lutetium rhodium oxide (Lu3RhO6) (R-3) by G₀W₀@r2SCAN => calculated direct–fundamental quasiparticle gap difference (G₀W₀, electron–hole interaction neglected) 0.00 eV
thallium calcium silver telluride (TlCaAgTe2) (I-4m2) by r2SCAN+rVV10 => atomic volume 32 Å^3/atom
rubidium scandium selenide (RbScSe2) (R-3m) by r2SCANh => atomic volume 28 Å^3/atom
intermetallic Y5Pd2Bi (I4/mcm) by DFT (r2SCAN) => magnetization M 0.0 μB/atom
HfGeS (P4/nmm) by DFT (r2SCAN) => atomic volume 17 Å^3/atom; vs experimental value: volume = 17.25 Å³/atom (diffraction)
LiGeCl3 (P63) by rev-vdW-DF2 => density 2.66 g cm⁻³, energy above the convex hull of competing phases 22 meV per atom
copper oxide (Cu4O5) (C2/c) by DFT (r2SCAN) => magnetization M 0.0 μB/atom
intermetallic Na4Pt7Tl2 (R-3m), spin-unpolarized by DFT (r2SCAN) => atomic volume 18 Å^3/atom
pyrite-type copper disulfide by DFT (r2SCAN) => density 4.38 g cm⁻³, E_coh 3.45 eV per atom, N(E_F) 0.481 per eV per atom; vs experimental value: density = 4.24 g/cm³ (pyrite type)
magnesium nickel oxide (MgNi4O5) (R-3m) by r2SCAN linear response, Monte Carlo => Néel temperature from linear-response theory 358 K
lithium cobalt iron oxide (Li3CoFe2O6) (C2/m) by r2SCAN+U => density 4.40 g cm⁻³
BeCsSbF6 (P21) by DFT (r2SCAN) => magnetization M 0.0 μB/atom